First-principles data

SrIn₅Al (#123) by r2SCAN → mean atomic volume 27 Å3/atom
HgCo₂S₄ (#227) by r2SCAN → mean atomic volume 17 Å3/atom
CsLiBeCl4 (P21/m) by r2SCAN+rVV10 → mean atomic volume 24 Å3/atom
SrSc₄Au₅ (#123) by r2SCAN → mean atomic volume 21 Å3/atom
Ni(NO3)2 (Pa-3) by r2SCAN+U → mean atomic volume 11 Å3/atom; vs measured: volume 10.85 Å³/atom (diffraction)
Cr₂ZnN (#160) by r2SCAN → mean atomic volume 12 Å3/atom
C₃H₁₀N₂TeZn (#57) by r2SCAN+rVV10 → mean atomic volume 10 Å3/atom; vs measured: volume 10.63 Å³/atom (293 K, diffraction)
RbAmW₂O₈ (#15) by r2SCAN → mean atomic volume 14 Å3/atom
MgCu₂Au₂ (#12) by r2SCAN → mean atomic volume 15 Å3/atom
CrFe₄Rh₅ (#123) by r2SCAN → mean atomic volume 14 Å3/atom
Yb₂Au₃In₅ (#36) by r2SCAN → mean atomic volume 23 Å3/atom; vs measured: volume 22.70 Å³/atom (293 K, diffraction)
A15 Fe (Pm-3n) by r2SCAN → mean atomic volume 12 Å3/atom; vs measured: Fe (Im-3m): volume 11.84 Å³/atom (diffraction)
GdFeC₂ (#38) by r2SCAN → mean atomic volume 13 Å3/atom
Mg₃Ag₁₃ (#99) by r2SCAN → mean atomic volume 17 Å3/atom
Ca5Mg (C2/m) by r2SCAN → mean atomic volume 39 Å3/atom
Ru₂NbSn (#139) by r2SCAN → mean atomic volume 16 Å3/atom